Compound	Symmetry	Functional	Result	measured
SrAuSi3	No. 107	r²SCAN	cell parameter a 4.420 Å; c 9.936 Å	a = 4.409, c = 9.947 Å
EuCdGeSe4	Ama2	rev-vdW-DF2	spin moment per Eu atom 6.75 Bohr magnetons	-
K3Mo10O30	C2/m	BEEF-vdW	formation energy per atom -2.02 eV atom⁻¹	-
RbSb	P212121	PBE+D3	atomic volume 41.6 Å3/atom	volume = 42.17 Å³/atom (diffraction)